Experiment gives Ca (Fm-3m) a = 5.56 Å (fcc, X-ray diffraction). At the optB88-vdW level, α-calcium shows a lattice constant a of 5.441 Å.

At the vdW-DF3-opt2 level, monoclinic KCu<sub>4</sub>AsS<sub>4</sub> in P2<sub>1</sub> shows a lattice constant a of 6.479 Å, a lattice constant b of 6.367 Å, a lattice constant c of 9.533 Å and a cell angle β of 102.37 degrees.

At the optB88-vdW level, monoclinic OsGe<sub>2</sub> (osmium digermanide) in C2/m shows a lattice constant a of 9.096 Å, a lattice constant b of 3.150 Å, a lattice constant c of 7.766 Å and a cell angle β of 119.24 degrees.

When ScNi2 (Fd-3m) is measured, a = 6.906 Å (diffraction). According to vdW-DF-cx, C15 ScNi<sub>2</sub> has a lattice constant a of 6.827 Å.

When Co3Al2Si3O12 (Ia-3d) is measured, a = 11.459 Å (diffraction). According to optB88-vdW, Co3Al2Si3O12 in Ia-3d has a lattice constant a of 11.511 Å.

In the lab, Ga2S3 (Cc) shows a = 11.121, b = 6.409, c = 7.012 Å (powder, synchrotron X-ray diffraction, on the paper's own axes). According to BLYP, monoclinic gallium(III) sulfide in Cc has a lattice constant a of 11.762 Å, a lattice constant b of 6.712 Å, a lattice constant c of 7.281 Å and a cell angle β of 121.23 degrees.

As measured, BiTaO4 (Pnna) has a = 5.638, b = 11.773, c = 4.961 Å (diffraction, on the paper's own axes). According to RPBE, orthorhombic bismuth tantalate has a lattice constant a of 5.810 Å, a lattice constant b of 12.032 Å and a lattice constant c of 5.103 Å.

According to r²SCAN+rVV10, H3PO4 in P21/c has a lattice constant a of 5.626 Å, a lattice constant b of 4.752 Å, a lattice constant c of 11.340 Å and a cell angle β of 94.64 degrees.

In the lab, TlHgCl3 (Pnma) shows a = 9.16, b = 4.355, c = 14.04 Å (powder X-ray diffraction, on the paper's own axes). According to revPBE, orthorhombic TlHgCl<sub>3</sub> in Pnma (remark: it relaxed far from the starting structure) has a lattice constant a of 11.251 Å, a lattice constant b of 4.831 Å and a lattice constant c of 16.041 Å.

In experiments on Rh2CuSn (Fm-3m), a = 6.146 Å (L21 Heusler, powder, 298 K). At the revPBE+D3 level, L21 Rh<sub>2</sub>CuSn shows a lattice constant a of 6.107 Å.

In the lab, Re2Al (I4/mmm) shows a = 2.98, c = 9.58 Å (powder). At the r²SCAN+D4 level, tetragonal Re<sub>2</sub>Al in I4/mmm shows a lattice constant a of 2.979 Å and a lattice constant c of 9.537 Å.

Experimentally, VAl3 (I4/mmm) has a = 3.78, c = 8.321 Å (D022). According to BLYP, D022 VAl3 in I4/mmm has a lattice constant a of 3.799 Å and a lattice constant c of 8.407 Å.

Experiment gives ThO2 (Fm-3m) a = 5.595 Å (thorianite, fluorite type). According to revPBE, thorianite (thorium dioxide) has a lattice constant a of 5.641 Å.

In experiments on Cs2W3O9(TeO3) (P63), a = 7.328, c = 12.408 Å (296 K, diffraction). According to HSEsol, hexagonal Cs<sub>2</sub>W<sub>3</sub>O<sub>9</sub>(TeO<sub>3</sub>) in P6<sub>3</sub> has a lattice constant a of 7.279 Å and a lattice constant c of 12.376 Å.

Experimentally, GaN (P63mc) has a = 3.189, c = 5.185 Å (hexagonal). According to PBE, wurtzite gallium nitride in P6<sub>3</sub>mc has a lattice constant a of 3.218 Å and a lattice constant c of 5.243 Å.

As measured, YAg (Pm-3m) has a = 3.61 Å (diffraction). At the BEEF-vdW level, YAg in Pm-3m shows a lattice constant a of 3.666 Å.

Experimentally, CrP4 (C2/c) has a = 5.192, b = 10.761, c = 5.77 Å (powder X-ray diffraction, on the paper's own axes). According to BLYP, monoclinic CrP<sub>4</sub> (chromium tetraphosphide) in C2/c has a lattice constant a of 5.301 Å, a lattice constant b of 11.013 Å, a lattice constant c of 6.048 Å and a cell angle β of 111.42 degrees.

Measurements on Ni3V2O8 (Cmce) find a = 5.906, b = 11.38, c = 8.24 Å (diffraction, on the paper's own axes). At the r²SCAN+rVV10 level, kagome-staircase nickel orthovanadate shows a lattice constant a of 5.852 Å, a lattice constant b of 11.333 Å and a lattice constant c of 8.162 Å.

Experiment gives As2O3 (P21/c) a = 4.546, b = 13.001 Å (X-ray diffraction, on the paper's own axes). At the RPBE level, claudetite (arsenic trioxide) (remark: it relaxed far from the starting structure) shows a lattice constant a of 4.823 Å, a lattice constant b of 16.298 Å, a lattice constant c of 7.586 Å and a cell angle β of 126.84 degrees.

When MnCO3 (R-3c) is measured, a = 4.768, c = 15.635 Å (rhodochrosite, single crystal, X-ray diffraction). At the vdW-DF2 level, rhodochrosite (MnCO3) in R-3c shows a lattice constant a of 4.866 Å and a lattice constant c of 15.954 Å.

Experimentally, BaSm2CuO5 (Pnma) has a = 12.405, b = 5.744, c = 7.283 Å (diffraction, on the paper's own axes). At the PBE+D3 level, green phase BaSm<sub>2</sub>CuO<sub>5</sub> shows a lattice constant a of 12.362 Å, a lattice constant b of 5.756 Å and a lattice constant c of 7.303 Å.

Experiment gives TlMnCl3 (Pm-3m) a = 5.02 Å (G0, cubic perovskite, 330 K). According to AM05, cubic perovskite thallium manganese chloride has a lattice constant a of 4.960 Å.

In experiments on Na2S2 (P63/mmc), a = 4.494, c = 10.228 Å (X-ray rotation and powder photographs). According to rev-vdW-DF2, β-sodium disulfide in P6<sub>3</sub>/mmc has a lattice constant a of 4.462 Å and a lattice constant c of 10.181 Å.

When MgCr2O4 (Cmcm) is measured, a = 2.851, b = 9.489, c = 9.679 Å (powder, X-ray diffraction, on the paper's own axes). According to PBE0, MgCr2O4 in Cmcm has a lattice constant a of 2.845 Å, a lattice constant b of 9.474 Å and a lattice constant c of 9.653 Å.

In the lab, SiS2 (Ibam) shows a = 5.564 Å (structure determination, on the paper's own axes). According to vdW-DF3-opt2, orthorhombic silicon disulfide in Ibam has a lattice constant a of 5.480 Å, a lattice constant b of 9.361 Å and a lattice constant c of 5.561 Å.

In experiments on RuAs2 (Pnnm), a = 5.428, b = 6.183, c = 2.969 Å (diffraction, on the paper's own axes). According to PBEsol, marcasite-type ruthenium diarsenide in Pnnm has a lattice constant a of 5.427 Å, a lattice constant b of 6.166 Å and a lattice constant c of 2.966 Å.

When TiNiSb (F-43m) is measured, a = 5.872 Å (diffraction). According to r²SCAN, TiNiSb in F-43m has a lattice constant a of 5.917 Å.

When EuBiW2O9 (Pnma) is measured, a = 32.295, b = 5.652, c = 3.985 Å (293 K, diffraction, on the paper's own axes). According to r²SCAN+D4, orthorhombic EuBiW<sub>2</sub>O<sub>9</sub> in Pnma has a lattice constant a of 32.270 Å, a lattice constant b of 5.647 Å and a lattice constant c of 3.983 Å.

Experimentally, TiS2 (P-3m1) has a = 3.408, c = 5.699 Å (hexagonal layered, powder). At the optB88-vdW level, 1T-titanium disulfide shows a lattice constant a of 3.417 Å and a lattice constant c of 5.738 Å.

In experiments on Rb (Im-3m), a = 5.58 Å (bcc). According to PBE+D3, body-centered cubic rubidium has a lattice constant a of 5.553 Å.

Measurements on LiBO2 (P21/c) find a = 5.853, b = 4.346 Å (monoclinic, infinite BO2 chains, single crystal, P2_1/c setting, single-crystal XRD, on the paper's own axes). According to r²SCAN, α-lithium metaborate has a lattice constant a of 5.813 Å, a lattice constant b of 4.352 Å, a lattice constant c of 6.441 Å and a cell angle β of 114.55 degrees.

Experimentally, InTe (Fm-3m) has a = 6.154 Å. According to PBEsol, indium monotelluride-II has a lattice constant a of 6.160 Å.